Relaxed structures from a DFT study of interstitial Pd in Si2ON2 (Cmc21)

They can include metastable forms and reference structures, such as a clean host or a free molecule. Learned potentials proposed many of the starting structures, and made any amorphous part.

A periodic cell (N32O16PdSi32), relaxed in r2SCAN with forces of up to 0.15 eV/Å left:
81
Lattice="8.8846 -5.5009 0 -8.8846 -5.5009 0 0 -5.5009 -9.712" pbc="T T T"
Si -2.865 -12.941 -9.703
Si 2.858 -12.936 -9.704
Si -7.305 -10.19 -9.704
Si -1.551 -10.174 -9.694
Si 1.544 -10.17 -9.696
Si 7.295 -10.193 -9.703
Si -2.884 -7.439 -9.701
Si 2.878 -7.435 -9.703
O -0.005 -15.366 -9.453
O -4.438 -12.594 -9.448
O 4.432 -12.596 -9.447
O -0.004 -9.743 -9.394
N -6.948 -11.702 -8.95
N -2.528 -8.955 -8.951
N 2.522 -8.952 -8.952
N -2.525 -14.461 -8.948
N 2.51 -14.453 -8.95
N -1.951 -11.683 -8.916
N 1.939 -11.682 -8.92
N 6.941 -11.706 -8.949
Si -6.023 -9.086 -7.272
Si -2.887 -9.09 -7.274
Si 2.878 -9.085 -7.274
Si 6.014 -9.091 -7.27
Si -1.576 -6.345 -7.274
Si 1.567 -6.341 -7.276
Si -1.575 -11.83 -7.234
Si 1.565 -11.826 -7.237
O -4.457 -9.411 -7.011
O 4.446 -9.411 -7.005
O -0.004 -6.672 -7.025
O -0.004 -12.097 -6.897
N -2.489 -13.088 -6.511
N 2.484 -13.081 -6.514
N -6.953 -10.326 -6.529
N -1.967 -10.321 -6.504
N 1.954 -10.315 -6.508
N 6.941 -10.332 -6.526
N -2.511 -7.579 -6.523
N 2.505 -7.573 -6.525
Si -2.896 -7.433 -4.852
Si 2.889 -7.43 -4.854
Si -1.58 -4.691 -4.852
Si 1.571 -4.686 -4.854
Si -1.577 -10.171 -4.837
Si 1.567 -10.167 -4.839
Si -6.038 -7.431 -4.84
Si 6.032 -7.436 -4.837
O -0.005 -9.834 -4.598
O -4.467 -7.117 -4.604
O 4.461 -7.117 -4.604
O -0.005 -4.394 -4.603
N -1.938 -11.687 -4.085
N 1.933 -11.682 -4.087
N -6.419 -8.935 -4.087
N -2.517 -8.94 -4.089
N 2.507 -8.935 -4.091
N 6.408 -8.941 -4.084
N -2.001 -6.18 -4.101
N 1.997 -6.174 -4.103
Si -2.905 -9.094 -2.423
Si 2.894 -9.09 -2.423
O -0.003 -6.762 -2.395
Si -1.587 -6.356 -2.442
Si 1.579 -6.351 -2.445
Si -7.315 -6.332 -2.414
Si 7.307 -6.336 -2.412
Si -2.849 -3.599 -2.414
Si 2.839 -3.595 -2.417
O -0.003 -12.149 -2.156
O -4.475 -9.446 -2.177
O 4.463 -9.443 -2.175
N -1.963 -10.325 -1.663
N 1.951 -10.32 -1.664
N -6.391 -7.58 -1.663
N -2.551 -7.57 -1.684
N 2.54 -7.566 -1.683
N 6.385 -7.585 -1.661
N -1.899 -4.839 -1.662
N 1.887 -4.834 -1.664
Pd -0.021 -7.288 -0.023

A periodic cell (N32O16PdSi32, charge -2), relaxed in r2SCAN with forces of up to 0.24 eV/Å left:
81
Lattice="8.8846 -5.5009 0 -8.8846 -5.5009 0 0 -5.5009 -9.712" pbc="T T T"
Si 2.865 -12.908 -9.686
Si -7.273 -10.196 -9.684
Si -1.6 -10.196 -9.683
Si 1.542 -10.153 -9.692
Si 7.354 -10.153 -9.692
Si -2.853 -7.406 -9.685
O 4.449 -12.586 -9.453
O 0.045 -15.366 -9.414
O -0.033 -9.865 -9.413
O -4.437 -12.304 -9.259
N -2.368 -14.388 -8.86
N 2.514 -14.423 -8.929
N -6.923 -11.703 -8.947
N -1.95 -11.703 -8.947
N 1.96 -11.661 -8.92
N 6.936 -11.661 -8.919
N -2.502 -8.922 -8.929
N 2.38 -8.887 -8.86
Si -1.571 -11.808 -7.278
Si 1.583 -6.307 -7.279
Si 1.591 -11.809 -7.245
Si -6.013 -9.064 -7.248
Si -2.86 -9.064 -7.248
Si 2.85 -9.035 -7.233
Si 6.047 -9.035 -7.233
Si -1.58 -6.308 -7.245
O 0.011 -12.111 -7.02
O -4.437 -9.375 -7.01
O 4.448 -9.321 -7.046
O 0 -6.609 -7.019
N 2.493 -13.06 -6.495
N -2.471 -13.039 -6.472
N -6.935 -10.303 -6.495
N -1.939 -10.303 -6.495
N 1.996 -10.314 -6.485
N 6.9 -10.313 -6.485
N -2.482 -7.559 -6.495
N 2.482 -7.538 -6.473
Si 1.621 -10.16 -4.821
Si -1.547 -10.124 -4.805
Si -6.029 -7.451 -4.797
Si -2.845 -7.451 -4.796
Si 2.869 -7.375 -4.811
Si 6.029 -7.374 -4.81
Si -1.608 -4.659 -4.822
Si 1.56 -4.624 -4.805
O 0.05 -9.871 -4.628
O -4.436 -7.163 -4.613
O 4.449 -7.077 -4.592
O -0.037 -4.371 -4.628
N -1.92 -11.654 -4.067
N 2.01 -11.639 -4.07
N 2.512 -8.895 -4.065
N 6.386 -8.895 -4.066
N 1.933 -6.153 -4.067
N -1.998 -6.137 -4.07
N -6.55 -8.855 -4.015
N -2.322 -8.856 -4.014
O -4.437 -9.731 -3.123
Si 2.868 -9.048 -2.392
Si -7.266 -6.333 -2.411
Si -1.606 -6.334 -2.411
Si 1.534 -6.299 -2.401
Si 7.362 -6.298 -2.4
Si -2.854 -3.547 -2.392
Si -3.061 -9.153 -2.321
Si 3.071 -3.653 -2.321
O 0.043 -12.177 -2.184
O -0.031 -6.682 -2.189
O 4.449 -9.343 -2.14
N -1.845 -10.299 -1.657
N 1.957 -10.3 -1.653
N -6.311 -7.533 -1.684
N -2.563 -7.531 -1.684
N -1.942 -4.798 -1.653
N 1.853 -4.798 -1.657
N 2.479 -7.541 -1.641
N 6.419 -7.541 -1.641
Pd 4.448 -4.025 -0.382
Si -2.98 -7.457 -0.016
Si 2.992 -1.957 -0.017

A periodic cell (N32O16PdSi32, charge -1, atomic moments summing to 0.7 μB), relaxed in r2SCAN with forces of up to 0.15 eV/Å left:
81
Lattice="8.8846 -5.5009 0 -8.8846 -5.5009 0 0 -5.5009 -9.712" pbc="T T T"
Si -2.9 -12.936 -9.697
Si 2.891 -12.938 -9.696
Si -7.309 -10.189 -9.695
Si 7.298 -10.188 -9.696
Si -2.858 -7.455 -9.69
Si 2.849 -7.457 -9.69
O -0.005 -15.369 -9.462
O -4.469 -12.619 -9.417
O 4.46 -12.621 -9.412
O -0.003 -9.654 -9.299
N -2.507 -8.969 -8.951
N -2.495 -14.442 -8.932
N 2.485 -14.443 -8.932
N -6.952 -11.701 -8.937
N -2.006 -11.681 -8.895
N 1.996 -11.682 -8.895
N 6.942 -11.699 -8.937
N 2.501 -8.971 -8.95
Si -6.032 -9.09 -7.257
Si -2.879 -9.086 -7.277
Si 2.87 -9.085 -7.275
Si 6.023 -9.088 -7.256
Si -1.58 -6.344 -7.258
Si 1.569 -6.344 -7.258
Si -1.591 -11.821 -7.236
Si 1.581 -11.823 -7.236
O -0.005 -12.114 -7.005
O -4.456 -9.399 -7.023
O 4.447 -9.398 -7.021
O -0.006 -6.666 -7.021
N -2.47 -13.088 -6.499
N 2.46 -13.09 -6.499
N -6.942 -10.337 -6.507
N -1.968 -10.318 -6.491
N 1.959 -10.321 -6.492
N 6.933 -10.335 -6.507
N -2.509 -7.58 -6.505
N 2.498 -7.58 -6.504
Si -1.58 -10.157 -4.825
Si 1.573 -10.158 -4.825
Si -6.062 -7.438 -4.83
Si -2.905 -7.414 -4.823
Si 2.895 -7.416 -4.822
Si 6.052 -7.436 -4.83
Si -1.592 -4.72 -4.818
Si 1.584 -4.722 -4.817
O -0.004 -9.836 -4.604
O -4.491 -7.144 -4.619
O 4.482 -7.144 -4.62
O -0.004 -4.453 -4.606
N -1.934 -11.676 -4.077
N 1.924 -11.678 -4.077
N -6.449 -8.923 -4.077
N -2.524 -8.936 -4.079
N 2.516 -8.938 -4.077
N 6.442 -8.922 -4.077
N -2.099 -6.146 -4.04
N 2.09 -6.148 -4.039
O -0.006 -6.955 -2.932
Si -2.924 -9.092 -2.414
Si 2.915 -9.094 -2.413
Si -1.483 -6.408 -2.371
Si 1.472 -6.41 -2.369
Si -7.312 -6.33 -2.402
Si 7.302 -6.328 -2.402
Si -2.832 -3.604 -2.417
Si 2.823 -3.605 -2.417
O -4.402 -3.967 -2.185
O 4.394 -3.965 -2.187
O -0.005 -12.133 -2.142
N -1.973 -10.322 -1.652
N 1.964 -10.323 -1.651
N -6.395 -7.58 -1.656
N -2.6 -7.58 -1.668
N 2.591 -7.582 -1.667
N 6.383 -7.579 -1.657
N -1.869 -4.818 -1.679
N 1.862 -4.82 -1.678
Pd -0.005 -6.891 -0.357
Si -1.505 -4.7 -0.002
Si 1.498 -4.7 -0.001
